First-principles data

Task: estimate the HSE06 result for SnSe (tin(II) selenide) [R3m, rhombohedral].
Answer: computed minimum direct band gap 0.19 eV
Experiment gives SnSe (orthorhombic layered, Pnma) a smallest direct gap of 1.06 eV (single crystal, 300 K, spectroscopic ellipsometry).

Task: estimate the r2SCAN result for V2Ti2LiO6 [C2/m, monoclinic].
Answer: computed minimum direct band gap 0.54 eV